DFT results

cubic Ti₃Mo₂Al₃ [Pn3̄m] by PBE => ρ_calc 5.46 g/cm3, energy relative to the most stable decomposition products 172 meV per atom, energy of cohesion 5.01 eV/atom, electronic density of states at the Fermi level N(EF) 1.16 per eV per atom
Si5O(PO4)6 [R-3] by r2SCAN => average volume per atom 12.0 Å³ per atom
hexagonal close-packed Os by PBE => ΔEf 0.00 eV/atom
tetragonal ErBi₂O₄Cl [P4/mmm] by PBE => ΔEf -2.04 eV/atom
rhombohedral Li₇LaGe₂ [R3̄m], no spin by r²SCAN+rVV10 => ΔEf -0.37 eV/atom
orthorhombic Sm₂Bi [Pnma] by r2SCAN (remark: 4f moments left out) => largest atomic magnetic moment 0.33 Bohr magnetons, net magnetization 0.13 T, abs((N_↑ − N_↓)/(N_↑ + N_↓)) at EF 45 %, lowest energy among non-FM spin configurations, referenced to FM 20 meV per magnetic atom
orthorhombic TiRhP [Pnma] by HSE06 => calculated energy gap 0.00 eV
tetragonal RbCoO₂ [P4/nmm] by r²SCAN+rVV10 => modulus of rigidity 21 GPa, elastic modulus (E) 57 GPa
monoclinic BiBeCl₅ [P2₁/c] by r²SCAN+rVV10 => average volume per atom 26.1 Å³ per atom
LiPd2H2 [I4/mmm] by r2SCAN => total magnetic moment per atom 0.00 Bohr magnetons per atom
monoclinic H₅O₂I [C2/m] by optB86b-vdW => ρ_calc 2.61 g/cm3
orthorhombic Li₄MgP₂ [Pmm2] by r2SCAN => total magnetic moment per atom 0.00 Bohr magnetons per atom
tetragonal PbCdMo₂O₈ [I4̄] by r²SCANh => calculated direct gap Eg^dir 3.92 eV, ρ_calc 6.51 g/cm3, energy relative to the most stable decomposition products 20 meV per atom
tetragonal GdPd₅PtBi [P4/mmm] by r2SCAN => total magnetic moment per atom 0.00 Bohr magnetons per atom
tetragonal KBaCo₂O₄ [I4̄] by r²SCAN+U => ρ_calc 4.96 g/cm3
rokühnite (FeCl₂·2H₂O) by r²SCAN+rVV10 => average volume per atom 11.9 Å³ per atom; vs experiment: volume 12.57 Å³/atom (diffraction)